Task: estimate the r2SCAN result for RuTa11N12 (R32).
Answer: mean atomic volume 10.8 Å3/atom

Task: estimate the r²SCAN+rVV10 result for hexagonal Ni2La2I (P63/mmc).
Answer: mean atomic volume 25.7 Å3/atom

Experiment gives Zn8Cu5 (I-43m) a volume of 13.46 Å³/atom (diffraction).
Q: What does r2SCAN give for gamma-brass Zn8Cu5?
A: The mean atomic volume is 12.8 Å3/atom.

Task: estimate the r2SCAN result for tetragonal NbLaSi (P4/nmm) (spin-restricted).
Answer: mean atomic volume 23.2 Å3/atom

Q: What does r2SCAN give for monoclinic WGeAs (C2/m)?
A: The mean atomic volume is 16.9 Å3/atom.

Task: estimate the r²SCAN+rVV10 result for monoclinic AcSBr (P21/c).
Answer: mean atomic volume 32.9 Å3/atom

Measurements on Ga2CaO4 (P21/c) find a volume of 13.29 Å³/atom (diffraction).
Task: estimate the r²SCAN+rVV10 result for calcium-ferrite-type Ga2CaO4 (Pnma).
Answer: mean atomic volume 10.2 Å3/atom

Experiment gives La2O3 (Ia-3) a volume of 18.62 Å³/atom (diffraction).
Q: What does r²SCANh give for hexagonal La2O3 (P-3m1)?
A: The mean atomic volume is 16.4 Å3/atom.

Task: estimate the r2SCAN result for triclinic Cu13Pt2 (P-1).
Answer: mean atomic volume 12.1 Å3/atom

Task: estimate the r²SCAN+rVV10 result for rhombohedral Sc5N4 (R-3m).
Answer: mean atomic volume 12.8 Å3/atom

Task: estimate the r2SCAN result for hexagonal MoZnN2 (P63mc).
Answer: mean atomic volume 10.5 Å3/atom

Task: estimate the r2SCAN result for cubic MnCo2Ge (Fm-3m).
Answer: mean atomic volume 11.5 Å3/atom

Task: estimate the r2SCAN result for Nd4Mg3Os2 (P2/m).
Answer: mean atomic volume 26.9 Å3/atom

As measured, P4S5 (P21/m) has a volume of 23.20 Å³/atom (diffraction).
Q: What does r²SCAN+rVV10 give for monoclinic P4S5 (P21)?
A: The mean atomic volume is 23.8 Å3/atom.

Q: What does r²SCAN+rVV10 give for BaMo3Te3 (P63/m)?
A: The mean atomic volume is 25.9 Å3/atom.

Task: estimate the r²SCANh result for Ag16Ga15AsTe8S24 (P1).
Answer: mean atomic volume 23.6 Å3/atom

In experiments on BaCO3 (Pnma), the volume is 15.22 Å³/atom (diffraction).
Task: estimate the r2SCAN result for rhombohedral BaCO3 (R3m).
Answer: mean atomic volume 15.0 Å3/atom

Q: What does r2SCAN give for orthorhombic ZnCd2Se3 (Cmc21)?
A: The mean atomic volume is 26.7 Å3/atom.

As measured, KBaVO4 (Pnma) has a volume of 16.99 Å³/atom (diffraction).
Task: estimate the r2SCAN result for KBaVO4 (Pnma).
Answer: mean atomic volume 17.0 Å3/atom

Q: What does r²SCAN+rVV10 give for monoclinic AsS2 (P21)?
A: The mean atomic volume is 22.7 Å3/atom.

Task: estimate the r2SCAN result for MgPd4Au (Cmmm).
Answer: mean atomic volume 15.5 Å3/atom

Q: What does PBEsol give for CuSn2As3 (Cc)?
A: The mean atomic volume is 25.3 Å3/atom.

Q: What does r2SCAN give for monoclinic Hf15Ge16Bi (Cm)?
A: The mean atomic volume is 18.6 Å3/atom.

Q: What does r²SCAN+U give for Lu2MnTiO6 (P21/c)?
A: The mean atomic volume is 11.4 Å3/atom.

Task: estimate the r2SCAN result for orthorhombic Sc2S3 (Fddd).
Answer: mean atomic volume 21.4 Å3/atom

Q: What does r2SCAN give for orthorhombic TaScO4 (Cmc21)?
A: The mean atomic volume is 12.6 Å3/atom.

Task: estimate the r²SCAN+rVV10 result for NaPH2 (C2/c).
Answer: mean atomic volume 14.6 Å3/atom

Q: What does r²SCANh give for trigonal Ta16ScBa7O48 (P-31m)?
A: The mean atomic volume is 15.2 Å3/atom.

Measurements on Nb3Ge (Pm-3n) find a volume of 17.25 Å³/atom (diffraction).
Q: What does r2SCAN give for tetragonal Nb3Ge (P42/n)?
A: The mean atomic volume is 17.5 Å3/atom.

As measured, HfGeO4 (I41/a) has a volume of 10.34 Å³/atom (diffraction).
Task: estimate the HSE06 result for tetragonal HfGeO4 (I41/amd).
Answer: mean atomic volume 11.6 Å3/atom

Q: What does r2SCAN give for UPtZn (Pnma) (no spin)?
A: The mean atomic volume is 18.1 Å3/atom.

Q: What does r²SCAN+rVV10 give for Ca3Cu2Ge3O12 (Ia-3d)?
A: The mean atomic volume is 11.4 Å3/atom.